Calculated properties

With r2SCAN, we obtain for Al6 Mg1 Si4 (space group R3̄c) an E_f of 0.27 eV/atom.
Calculations on tetragonal germanium phosphide with PBEsol yield a cell volume per atom of 17.5 Å^3/atom. Measurements on GeP (C2/m) find a volume of 20.75 Å³/atom (90 K, diffraction).
Calculations on Ir1 Si1 Ti1 (space group Pnma) with r²SCAN with the coupling to phonons yield a γ (r2SCAN) of 10.50 mJ/(mol K²).
With HSE06, we obtain for Mg2Ti3B2O4 (space group R-3m) a net magnetization of 0.00 Bohr magnetons per atom.
With r2SCAN, we obtain for As1 B1 O3 (space group R3c) a net magnetization of 0.00 Bohr magnetons per atom.
With r²SCAN+rVV10, we obtain for zinc chloride (ZnCl₂) (space group R3̄m) a calculated electronic band gap of 4.95 eV.
Calculations on Hg4 Pd1 (space group Im3̄m) with r2SCAN yield a ħω_p (r²SCAN) of 4.14 eV, a 300 K resistivity of 8-nm-wide square nanowires calculated with the r²SCAN functional of 46.6 μΩ-cm, a phonon-limited resistivity at 77 K from the Ziman formula (r2SCAN) of 6.25 μΩ-cm, a phonon-limited (1/ρ)(dρ/dT) at T = 300 K from r2SCAN of 0.34 % per K, an electron transport lifetime τtr at 300 K (Drude model, r2SCAN) of 11.0 fs and a resistivity anisotropy ρ_max/ρ_min (r2SCAN) of 1.
Calculations on PbAlIO6 (space group P312) with HSE06 with spin-orbit coupling yield a HSE06 lowest direct band gap minus fundamental band gap, both including spin–orbit coupling of 0.19 eV and a valley splitting at the valence band maximum (HSE06) of 2 meV.
With HSE06, we obtain for Li1 N3 Si2 (space group Cmc2₁) a calculated electronic band gap of 6.50 eV. In the lab, it shows an optical gap of 6.4 eV (the energy of exciton creation, at an unstated temperature, by diffuse reflectance).
With DD-r²SCANH with spin-orbit coupling, we obtain for I4 Li2 Mg1 (space group I4̄2m) a DD-r²SCANH Eg(min. direct) − Eg(fundamental) of 0.00 eV.
Calculations on In1 Li1 Pt2 (space group I4/mmm) with PBEsol yield an electron-phonon resistivity at 300 K along the direction of highest conductivity of 3.14 μΩ-cm, a ratio of the resistivity along the least conductive direction to that along the most conductive of 1.58 and a ρ(300 K) for 8 nm × 8 nm wire of 11.2 μΩ-cm.
With HSE06, we obtain for As1 I1 Mg2 (space group R3̄m) a calculated min. direct gap of 1.95 eV.
Calculations on Br4 Ca1 I2 Tl4 (space group P4/mnc) with r²SCAN+rVV10 yield a cell volume per atom of 34.2 Å^3/atom.
Calculations on Cs3 F5 Pd1 (space group P4/mbm) with HSE06 yield a calculated electronic band gap of 4.72 eV.
With r²SCAN+rVV10, we obtain for Ce1 K1 Na1 O6 Te1 (space group C2) (ISPIN = 1) an E_f of -2.12 eV/atom.
With r2SCAN, we obtain for zinc cadmium thiocyanate (CdZn(SCN)₄) (space group I4̄) an E_f of 0.01 eV/atom.
Calculations on Ba1 Br6 Sc1 Tl1 (space group P2₁) with r2SCAN yield a net magnetization of 0.00 Bohr magnetons per atom.
Calculations on CrB-type vanadium monoboride with r2SCAN yield a bulk resistivity at room temperature of 10.1 μΩ-cm. As measured, it has a resistivity of 35 μΩ cm (293 K).
Calculations on Al2 Mg1 Pt2 (space group P3̄m1) (wavelength: 633, thickness: 10) with PBEsol, from the optical spectrum yield an intraband plasma energy ħω_p of 6.31 eV.
Calculations on MnScCrSe4 (space group P2/m) with r2SCAN (remark: the magnetic order is undecided) yield a net magnetization of 1.14 Bohr magnetons per atom.
Calculations on Ba1 Ge1 Li2 Se4 (space group I4̄2m) with r²SCAN+rVV10 with independent particles and HSE06's gap, where absorption reaches 1 per μm (remark: 1.11 eV above the gap) yield a photon energy at which the absorption coefficient reaches 1 μm⁻¹ of 3.37 eV.
With HSE06, we obtain for As1 Ga2 O6 Sc1 (space group P3̄) a calculated min. direct gap of 5.11 eV.
With phonons alone in r²SCAN, at 300 K, we obtain for Ga3 Pt1 Sr1 (space group Cmcm) a mean free path of conduction electrons at 300 K with the r2SCAN meta-GGA of 10.3 nm.
With r²SCAN+rVV10, we obtain for KGeBrF2 (space group Cmcm) an E_f of -2.09 eV/atom.
Calculations on Cl1 S4 Sb3 (space group P2₁) with HSE06 yield a calculated min. direct gap of 1.82 eV and a calculated band-gap energy (incl. SOC) of 1.73 eV.
Calculations on B2 K3 Lu1 O6 (space group Pnma) with r2SCAN yield a fraction of the positive contribution to thermal expansion canceled by modes with negative Grüneisen parameters at 300 K (r2SCAN) of 0.0 % and a r2SCAN linear CTE along the least expanding axis at 300 K of -2.6 ppm/°C.
With r²SCAN+rVV10, we obtain for Br5 K1 Pb2 (space group I4/mcm) a lowest zone-center optical phonon frequency of 33 cm^-1, a highest zone-centre vibrational frequency including the LO shift of 155 cm^-1 and a mean wavenumber of the polar vibrational modes of 45 cm^-1.
Calculations on cobalt ditelluride (CoTe₂) (space group Pnnm) with PBEsol yield a max. atomic moment of 0.19 μ_B, a magnetization of 0.04 T and a modulus of the electron spin polarization P(EF) of 6 %.
Calculations on Y3H4Cl2 (space group P-3m1) with r²SCAN+rVV10 yield a ρ of 3.91 g/cc, a ΔE vs. competing phases of -2 meV atom⁻¹, an atomisation energy per atom of 4.19 eV/atom and a Fermi-level density of states of 0.15 per eV per atom.
Calculations on Ba3 C3 Ir1 N3 (space group P6₃/m) (temperature: 300) with Boltzmann equation in r²SCAN yield an isotropic average of the lattice thermal conductivity tensor at 300 K (Boltzmann transport, r2SCAN meta-GGA) of 1.86 W/m·K.
Calculations on Au3 Bi2 K3 (space group R3̄m) with r²SCAN+rVV10 yield a net magnetization of 0.00 Bohr magnetons per atom.
Calculations on magnesium orthogermanate (Mg₂GeO₄) (space group Imma) with a calculation of effective masses (r²SCAN on HSE06's structure, without spin-orbit coupling) yield a minimum eigenvalue of the hole effective-mass tensor of 1.97 m0, a largest principal effective mass of holes of 11.55 m0, a VB1–VB2 splitting at the VBM of 0.22 eV, a smallest splitting between the lowest and next conduction bands near the conduction band minimum of 1.61 eV and a smallest separation ΔE_min to the next band for near-edge hole states of 0.06 eV.